crystal & space group & case & theory & remark & result & expt. \\
\hline
In4SbAs3 & P-43m & - & r2SCAN+rVV10 & - & average on-site harmonic force constant for indium 123 N/m; average on-site harmonic force constant for antimony 152 N/m; average on-site harmonic force constant for arsenic 141 N/m & - \\
GaOF & P4$_{1}$2$_{1}$2 & electron transport & HSE06 + spin-orbit coupling & - & thermoelectric power at 600 K and a carrier density of 1e+18 cm⁻³ -458 μV/K; thermoelectric power at 600 K and a carrier density of 1e+19 cm⁻³ -264 μV/K; thermoelectric power at 600 K and a carrier density of 1e+20 cm⁻³ -99 μV/K & - \\
ZnCr$_{5}$S$_{8}$ & I$\bar{4}$m2 & - & DFT-r2SCAN & may be too low, without LO-TO splitting & upper limit of the phonon spectrum 383 cm^-1 & - \\
Mg2ZnO3 & Cc & at 300 K & DFT-r2SCAN & - & third-order force as a percentage of the second-order force for classical thermal displacements 19; percentage of the inverse lifetime of heat-carrying phonons due to four-phonon collisions 4 & - \\
Zn$_{2}$SiO$_{4}$ (zinc orthosilicate) & I$\bar{4}$2m & T = 300 K & DFT-r2SCAN & - & phonon frequency below which 50% of the heat is carried for a grain size of 100 nm 84 cm^-1; phonon frequency below which 90% of the heat is carried for a grain size of 100 nm 151 cm^-1 & - \\
hexagonal diyttrium dioxide sulfide & - & - & DFT-r2SCAN & - & √⟨u_c²⟩ of Y at 298 K 0.064 angstrom; r.m.s. amplitude of thermal vibration of Y transverse to the c-axis at T = 298 K 0.063 angstrom; √⟨u_c²⟩ of O at 298 K 0.072 angstrom; r.m.s. amplitude of thermal vibration of O transverse to the c-axis at T = 298 K 0.074 angstrom; √⟨u_c²⟩ of S at 298 K 0.070 angstrom; r.m.s. amplitude of thermal vibration of S transverse to the c-axis at T = 298 K 0.075 angstrom & - \\
BiInO3 & R3c & - & DFT-r2SCAN & - & powder d$_{eff}$ 7.79 pm/V; max. d$_{SHG}$ (all polarizations parallel) 10.1 pm/V; nonlinear optical Miller delta δ$_{M}$ 0.096 pm/V & - \\
Ba5Os3O15Cl & P63cm & - & DFT-r2SCAN & - & average vibrational frequency of the barium atoms 97 cm^-1; average vibrational frequency of the osmium atoms 204 cm^-1; average vibrational frequency of the chlorine atoms 106 cm^-1; average vibrational frequency of the oxygen atoms 430 cm^-1 & - \\
gamma-indium sesquiselenide & - & - & r2SCAN+rVV10 and r2SCAN & signs depend on the cell's orientation & piezoelectric constant d14 -1.6 pC/N; piezoelectric constant d15 3.0 pC/N; piezoelectric constant d31 0.9 pC/N; piezoelectric constant d33 -6.3 pC/N & - \\
Ba$_{2}$Ge$_{5}$Si$_{3}$O$_{18}$ & P$\bar{6}$ & positive charge carriers (holes) & HSE06 + spin-orbit coupling & - & thermoelectric power at 600 K and a carrier density of 1e+18 cm⁻³ 754 μV/K; thermoelectric power at 600 K and a carrier density of 1e+19 cm⁻³ 556 μV/K; thermoelectric power at 600 K and a carrier density of 1e+20 cm⁻³ 357 μV/K; thermoelectric power at 600 K and a carrier density of 1e+21 cm⁻³ 159 μV/K & - \\
Cd4Te3Se & R3m & electrons & r2SCAN + spin-orbit coupling & The undoped crystal's own electrons and holes change the coefficient by 10 μV/K or more up to 10¹⁸ per cm³ at 900 K, and the second set's often at heavier doping and lower temperature too. Those values hang on the gap, and on giving electrons and holes the same relaxation time. r2SCAN usually makes a gap too narrow. HSE06 gives these bands a gap of 0.91 eV & peak thermoelectric power factor per relaxation time at 300 K 1.1 ×10¹⁰ W/(m K² s); peak thermoelectric power factor per relaxation time at 600 K 3.2 ×10¹⁰ W/(m K² s); peak thermoelectric power factor per relaxation time at 900 K 5.7 ×10¹⁰ W/(m K² s) & - \\
Ca(OH)$_{2}$ (calcium dihydroxide) & C2/c & electron transport & r2SCAN + spin-orbit coupling & - & thermoelectric power at 600 K and a carrier density of 1e+18 cm⁻³ -493 μV/K; thermoelectric power at 600 K and a carrier density of 1e+19 cm⁻³ -297 μV/K; thermoelectric power at 600 K and a carrier density of 1e+20 cm⁻³ -124 μV/K & - \\
RbSb$_{2}$Se$_{4}$ & P$\bar{1}$ & positive charge carriers (holes) & HSE06 + spin-orbit coupling & - & thermoelectric power at 300 K and a carrier density of 1e+18 cm⁻³ 527 μV/K; thermoelectric power at 300 K and a carrier density of 1e+19 cm⁻³ 331 μV/K; thermoelectric power at 300 K and a carrier density of 1e+20 cm⁻³ 146 μV/K; thermoelectric power at 300 K and a carrier density of 1e+21 cm⁻³ 42 μV/K & - \\
Ag2Cr2SbS6 & C2/m & at 600 K & DFT-r2SCAN & - & a-axis lattice thermal conductivity of a single 100 nm grain 2.1 W/(m K); lattice thermal conductivity κ$_{L}$ of an individual 100 nm crystallite along the b axis 1.9 W/(m K); lattice contribution to the thermal conductivity along c within one grain of size 100 nm 1.9 W/(m K) & - \\
ZnRhF$_{6}$ & P$\bar{3}$1c & - & DFT-r2SCAN & - & upper limit of the phonon spectrum 662 cm^-1; centroid of the phonon DOS 284 cm^-1; Debye temperature from the mean phonon frequency 546 K; largest gap in the phonon spectrum 31 cm^-1; E$_{ZPE}$ 52.9 meV atom⁻¹; c$_{V}$(298 K) 0.590 J/g·K & - \\
Sr2InTaO6 & I4/m & - & DFT-r2SCAN & - & computed band gap 4.85 eV & Sr2InTaO6 (P21/c): band gap = 3.84 eV (powder, diffuse reflectance) \\
InSb$_{3}$F$_{18}$ & P$\bar{3}$c1 & - & r2SCAN+rVV10 & - & average vibrational frequency of the indium atoms 176 cm^-1; average vibrational frequency of the antimony atoms 237 cm^-1; average vibrational frequency of the fluorine atoms 327 cm^-1 & - \\
BeSiSb$_{2}$ & I$\bar{4}$2d & - & r2SCAN+rVV10 and r2SCAN & - & phonon frequency ω of the mode with the highest Raman intensity 486 cm^-1; percentage contribution of the strongest mode to the total integrated Raman intensity 26; scattering efficiency of the strongest Raman-active phonon 7300 ×10⁻⁹ per cm per sr; spectrally integrated Raman efficiency (all bands) 28000 ×10⁻⁹ per cm per sr; mean optical dielectric constant 12.12 & - \\
RbAuH$_{4}$ & C2/c & - & DFT-r2SCAN & - & average on-site harmonic force constant for rubidium 26 N/m; average on-site harmonic force constant for gold 380 N/m; average on-site harmonic force constant for hydrogen 97 N/m & - \\
CuZn$_{2}$AlSe$_{4}$ & I$\bar{4}$2m & T = 600 K & DFT-r2SCAN & - & phonon frequency below which 50% of the heat is carried for a grain size of 100 nm 48 cm^-1; phonon frequency below which 90% of the heat is carried for a grain size of 100 nm 98 cm^-1 & - \\
YCuSi & P6$_{3}$/mmc & - & DFT-r2SCAN & - & bulk resistivity at room temperature 46.0 μΩ·cm & - \\
LaPdSb & P6$_{3}$/mmc & - & r2SCAN+rVV10 & has imaginary modes; may be too low, without LO-TO splitting & upper limit of the phonon spectrum 201 cm^-1 & - \\
CdZnTeSe & Cc & - & r2SCAN+rVV10 and r2SCAN & - & phonon frequency ω of the mode with the highest Raman intensity 59 cm^-1; percentage contribution of the strongest mode to the total integrated Raman intensity 33; scattering efficiency of the strongest Raman-active phonon 330 ×10⁻⁹ per cm per sr; spectrally integrated Raman efficiency (all bands) 1000 ×10⁻⁹ per cm per sr; mean optical dielectric constant 7.17 & - \\
Sn$_{4}$(C$_{2}$O$_{4}$)(PO$_{4}$)$_{2}$ & P2$_{1}$/c & - & DFT-r2SCAN & - & highest polar longitudinal optical phonon frequency 1660 cm^-1 & - \\